Calculated properties

When B2Al2NAs2P (P1, no. 1) is calculated with GGA-PBEsol, the calculated energy band gap is 0.00 eV. We ran HSE on ordered Zr0.5Ti0.5S2 (Imma, no. 74) and found that its calculated energy band gap is 0.55 eV. We ran r²SCAN+SOC on In2BNSb2 (Cm, no. 8) and found that its calculated energy band gap is 0.00 eV. When ordered Mg0.5Zn0.5Hf0.5Ti0.5N2 (P2/m, no. 10) (-1.2% biaxial strain in the (001) plane) is calculated with GGA-PBEsol, the calculated energy band gap is 0.70 eV. We ran HSE on MoSiC2 (R3m) and found that its calculated energy band gap is 0.00 eV. We ran SCAN+rVV10 on CsCl-type CsBr (Pm-3m, no. 221) and found that its calculated energy band gap is 5.25 eV. In the lab, it shows a band gap of 7.3 eV. We ran PBEsol+D3(BJ) on TlRbCs2Cl4 (I4/mmm, no. 139) and found that its calculated energy band gap is 3.83 eV. When Sn2As2STe4 (P-3m1, no. 164) (on the lattice of Sn2Sb2STe4) is calculated with rVV10, the calculated energy band gap is 0.25 eV. When AgPd2S3 (P-3m1, no. 164) is calculated with HSE, the calculated energy band gap is 0.69 eV. When HgCsBrICl (P21/m, no. 11) is calculated with DSH, the calculated energy band gap is 4.75 eV. We ran HSE on SnHfO4 (Cmmm, no. 65) (+0.5% biaxial strain in the (001) plane) and found that its calculated energy band gap is 4.07 eV. When α-SnS (Pnma) (+3% biaxial strain in the (100) plane) is calculated with LDA (remark: doubtful: the result may owe much to the strain of another method's geometry), the calculated energy band gap is 1.11 eV. As measured, unstrained SnS (orthorhombic layered, Pnma) has a band gap of 1.15 eV (80 K, optical absorption). When ordered Al0.5Ga1.5Se3 (P1, no. 1) (on the lattice of AlGa3S6) is calculated with HSE, the calculated energy band gap is 2.10 eV. We ran AM05 on GaAu2 (P63/mmc, no. 194) and found that its calculated energy band gap is 0.00 eV. We ran OFR2 on AlGa2BSb4 (P3m1, no. 156) (-2% biaxial strain in the (0001) plane) and found that its calculated energy band gap is 0.00 eV. We ran HSE on Hg3ZnSe2Te2 (Amm2) (on the lattice of Cd3ZnSe2Te2) and found that its calculated energy band gap is 0.24 eV.